First-principles data

With rVV10, we obtain for C6H9N3S2 [P21, #4] (1 GPa) a directionally averaged hole effective mass (harmonic mean) of 7.062 m0.
Calculations on VPO5 [C2/c, #15] with r2SCAN yield a polycrystalline shear wave velocity of 4.485 km/s and a θD from the mean sound velocity of 658.9 K.
Calculations on AlIn2N2As [P3m1, #156] with HSE06 yield a theoretical band gap of 0.0 eV.
Calculations on indium gallium aluminum antimonide (In2GaAlSb4) [Amm2, #38] with MACE-MPA-0 (machine-learned potential) yield a lowest zone-centre optic mode frequency (negative when imaginary) of 35.96 cm^-1.
Calculations on the Co-Al compound Co5Al [P-62m, #189] (-1% isotropic strain within the (0001) plane) with LDA yield an electronic DOS in a window of about ±0.2 eV centered on the Fermi energy of 1.325 states/eV per atom, a spin polarization P close to the Fermi level of -58.64 %, a max. atomic spin moment ms of 1.312 μ_B, an elastic strain energy of 3.635 meV per atom and an average in-plane stress (σxx + σyy)/2 (tensile > 0) of -5.193 GPa.
Calculations on the Li-Y-Ni-Sn compound LiYNiSn [F-43m, #216] with MS0 yield a mean atomic volume of 17 Å3/atom.
Calculations on HgPb2Sn3Te5Se [Cm] with PET-MAD-S 1.6 (machine-learned potential) yield a mean atomic volume of 32 Å3/atom.
As measured, MgVO3 (Cmmm) has a volume of 13.88 Å³/atom (diffraction). Calculations on magnesium vanadium oxide (MgVO3) [R-3, #148] (non-spin-polarized) with r2SCAN yield a mean atomic volume of 10 Å3/atom.
Calculations on the Pd-In compound PdIn2 [I4/mcm, #140] with MACE-MPA-0 (machine-learned potential) yield a lowest zone-centre optic mode frequency (negative when imaginary) of 65.77 cm^-1.
Calculations on SrHOCl [C2/m] with PBEsol yield a theoretical direct band gap of 4.806 eV.
Calculations on BiSbO4 [Cmmm, #65] with LDA (remark: doubtful: it includes the strain energy of another functional's geometry) yield a formation energy from the elements of -1.6 eV atom⁻¹.
With rev-vdW-DF2, we obtain for La2AsBr2 [P-3m1, #164] a formation energy from the elements of -2.0 eV atom⁻¹.
Calculations on cobalt silicide (Co2Si) [Fm-3m, #225] with TPSS yield a magnetization M of 0.1 μ_B/atom.
Calculations on titanium chromium arsenide (TiCrAs2) [Pmc21, #26] with r2SCAN (remark: doubtful) yield a magnetization M of 0.8 μ_B/atom.
Calculations on the Ag-Al compound Ag7Al [Fm-3m, #225] with HSE06 yield a lowest zone-centre optic mode frequency (negative when imaginary) of 48.18 cm^-1.
With PBEsol, we obtain for MgYPd4SnPb [C2/m] an electronic DOS in a window of about ±0.4 eV centered on the Fermi energy of 0.421 states/eV per atom.